Sc2MnRh5B2 (P4/mbm): theory against experiment

Volume
- calculated, GGA-PBE: 13.43 Å³/atom
- calculated, r²SCAN: 13.26 Å³/atom
- experiment: 13.43 Å³/atom (diffraction)

Lattice constant c
- calculated, GGA-PBE: 3.084 Å
- experiment: 3.059 Å
- experiment: 3.058 Å (298 K)

Lattice constant a
- calculated, GGA-PBE: 9.338 Å
- experiment: 9.342 Å (298 K)
- experiment: 9.371 Å